Calculated properties

Calculations on ZrNiCuAl [F-43m] (+0.75% biaxial strain in the (001) plane) with MS-PBEl yield a near-Fermi-level density of states (DOS, window half-width ≈ 0.2 eV) of 0.446 states/eV per atom, a mean Fermi velocity ⟨v_F⟩ of 3.867 10⁵ m/s, an energy relative to the unstrained structure of 0.686 meV atom⁻¹ and a mean in-plane stress σ_∥ (positive = tensile) of 1.252 GPa.

With r2SCAN, we obtain for Ge4Si [R3m] a theoretical VBM–CBM gap of 0.66 eV. In experiments on Ge0.8Si0.2 (diamond, random alloy, Fd-3m), the band gap is 0.85 eV (300 K).

With PBEsol, we obtain for Cu2MgS2Se2Ti [Fmm2, No. 42] a formation energy of -0.81 eV/atom.

Calculations on ordered SiSbTe1.5Se1.5 [P1, No. 1] with r²SCAN+D3(BJ) yield a formation energy of -0.25 eV/atom.